First-principles data

formula, space group, theory, theoretical smallest direct gap [eV], measured
SrHfO3, P4/mbm, PBEsol, 3.806, "SrHfO3 (Pnma): band gap 6.1 eV (film, spectroscopic ellipsometry)"